Simulation summary

We ran DFT-PBEsol on the Cs-Na-Bi compound CsNa$_2$Bi in R$\bar{3}$m, no. 166 and found that its formation energy is -0.37 eV per atom. When MgCdSe2 in P-4m2 is calculated with DFT-r2SCAN, the formation energy is -1.11 eV per atom. When Ca$_2$SbN$_3$ in C2/c, no. 15 is calculated with DFT-PBEsol, the formation energy is -0.60 eV per atom. We ran DFT (LDA) on calcium hydride (CaH$_2$) in P4$_2$/mnm, no. 136 and found that its formation energy is -0.56 eV per atom. In experiments on CaH2 (Pnma), the formation enthalpy is -195 kJ/mol (single crystal, 298 K). When the Sc-Ru-Ag compound Sc$_3$RuAg$_2$ in P4/mmm, no. 123 is calculated with DFT-r2SCAN, the formation energy is -0.45 eV per atom. We ran DFT-r2SCAN on sodium lead mercury chloride (Na$_2$PbHgCl$_6$) in R3, no. 146 and found that its formation energy is -1.47 eV per atom. We ran RPA@r2SCAN on strontium silver selenide (SrAg$_2$Se$_2$) in I4/mmm, no. 139 and found that its formation energy is -0.94 eV per atom. When cesium strontium magnesium bromide (Cs$_2$SrMgBr$_6$) in Fm$\bar{3}$m, no. 225 is calculated with DFT-HSE06, the formation energy is -2.03 eV per atom. When SrMg2Se3 in Immm is calculated with DFT-HSE06, the formation energy is -1.61 eV per atom. When HfSnTe4 in C2/m is calculated with r2SCAN+D3(BJ), the formation energy is -0.53 eV per atom. When the Nb-Ru-Al compound NbRu$_2$Al in Fm$\bar{3}$m, no. 225 is calculated with DFT-PBEsol, the formation energy is -0.64 eV per atom. When CaAl2La in Fm-3m is calculated with DFT-r2SCAN, the formation energy is -0.30 eV per atom. We ran DFT-r2SCAN on rubidium copper hafnium sulfide (Rb$_2$Cu$_2$HfS$_4$) in C222, no. 21 and found that its formation energy is -1.26 eV per atom. We ran DFT-PBEsol on cesium lanthanum selenide (CsLaSe$_2$) in P$\bar{3}$m1, no. 164 and found that its formation energy is -1.75 eV per atom. We ran r2SCAN+SOC on GeSi$_8$C in R3m, no. 160 and found that its formation energy is 0.20 eV per atom. We ran DFT-HSE06 on Hg$_3$MgSSe$_3$ in Pm, no. 6 and found that its formation energy is -0.57 eV per atom. When beta-Si$_3$N$_4$ in P6$_3$/m, no. 176 is calculated with PBEsol+D3 (remark: doubtful: it includes the strain energy of another functional's geometry), the formation energy is -1.23 eV per atom. Measurements on it find a formation enthalpy of -1.226 eV/atom (powder, 298.15 K, fluorine combustion calorimetry). We ran MACE-MPA-0 (machine-learned potential) on CsSbS2 in R3m and found that its formation energy is -0.63 eV per atom. When cesium rubidium iodide (CsRb$_4$I$_5$) in Immm, no. 71 is calculated with DFT-r2SCAN, the formation energy is -1.86 eV per atom. We ran r2SCAN+rVV10 on the Ru-Rh-Al compound Ru$_3$Rh$_2$Al$_5$ in P2/m, no. 10 and found that its formation energy is -0.92 eV per atom. When Rb2RuO2Cl4 in I4/mmm is calculated with DFT-PBEsol, the formation energy is -1.29 eV per atom. We ran DFT-PBEsol on the K-Mg-Cd-Bi compound KMg$_2$Cd$_2$Bi$_3$ in R$\bar{3}$m, no. 166 and found that its formation energy is -0.21 eV per atom. We ran DFT-HSE06 on the Ti-Pd-Cu compound TiPdCu$_2$ in Pmmn, no. 59 (remark: doubtful: it includes the strain energy of another functional's geometry) and found that its formation energy is -0.33 eV per atom. We ran r2SCAN+rVV10 on the Zr-Ir-Rh-Ni compound ZrIrRhNi in Pmmm, no. 47 and found that its formation energy is -0.66 eV per atom.